DFT results

Compound & Space group & Case & Method & Remark & Result & measured \\
\hline
rhombohedral La$_{2}$AuAl$_{6}$Ge$_{4}$ & R$\bar{3}$m, rhombohedral & - & r2SCAN+D3(BJ)-ATM & - & density of states within about 0.4 eV of the Fermi level 0.269 states/eV per atom & - \\
triclinic La$_{6}$As$_{2}$P$_{3}$Se & P$\bar{1}$, triclinic & Sn$_\text{As}$ center, 1 in 6 & LDA & doubtful: the average over energy may be far from the value at the Fermi level itself, and can even change the other way & density of states within about 0.4 eV of the Fermi level 0.231 states/eV per atom & - \\
orthorhombic Rh$_{2}$Sb (100) surface & Pnma, orthorhombic & 5.7 Å film & N12 & - & density of states within about 0.4 eV of the Fermi level 1.035 states/eV per atom & - \\
orthorhombic HfPtSi & Pnma, orthorhombic & Cu$_\text{Si}$ center, 1 in 8 & r2SCAN+rVV10 & - & calculated gap between filled and empty levels 0.000 eV & - \\
orthorhombic Ca$_{6}$Pt$_{5}$Ag & Cmmm, orthorhombic & - & r²SCAN & - & volume 21 Å³/atom & - \\
CsNO2 & P3121 & Ra substituting for Cs, 1 in 9 & r2SCAN+rVV10 & - & net spin moment of the cell 1 μB; largest spin moment on one atom 0.124 μB & - \\
orthorhombic caesium lead iodide (CsPbI$_{3}$) & Cmcm, orthorhombic & - & r²SCAN & - & formation energy -1.3 eV/atom & CsPbI3 (Pnma): formation enthalpy -538.9 kJ/mol, or -1.117 eV/atom (solution calorimetry in DMSO) \\
Co3Si & P63/mmc & In substituting for Si, 1 in 6 & GAM & - & density of states within about 0.4 eV of the Fermi level 1.281 states/eV per atom; spin polarisation near the Fermi level -69.01 %; net spin moment of the cell 25.42 μB; largest spin moment on one atom 1.494 μB & - \\
AgInSn & F-43m & (110) surface, 11.7 Å film & r²SCAN & - & surface energy 0.6 J/m2 & - \\
VTa4NbC6 & P-3m1 & neutral V-on-Ta antisite (site 1 of 2), 48-atom cell & HSE & - & density of states within about 0.4 eV of the Fermi level 0.273 states/eV per atom & - \\
trigonal Na$_{2}$ThAs$_{2}$ & P$\bar{3}$m1, trigonal & - & GGA-PBEsol & - & electron effective mass 0.52 m_e & - \\
MnB & Cmcm & (001) surface, 4.4 Å film & GGA-PBEsol & - & density of states within about 0.2 eV of the Fermi level 0.459 states/eV per atom; spin polarisation near the Fermi level -2.34 %; largest spin moment on one atom 2.482 μB & - \\
monoclinic BiSb$_{3}$S$_{3}$Te$_{3}$ & Pm, monoclinic & ultrathin sheet, 2 layers & r2SCAN+D3(BJ) & doubtful & ionization potential 5.1 eV & - \\
Ag5In2Sn2 & P-1 & (010) surface, 10.2 Å film & HSE & doubtful & density of states within about 0.2 eV of the Fermi level 0.280 states/eV per atom & - \\
GeRhTe3 & R-3 & - & rVV10 & doubtful: it relaxed to a cell whose proportions differ from the given one's by over 8% & volume 28 Å³/atom & - \\
CaV2O5 & Cmcm & - & GGA-PBEsol & - & hole mass (harmonic mean over directions) 5.281 m_e; largest spin moment on one atom 0.736 μB & - \\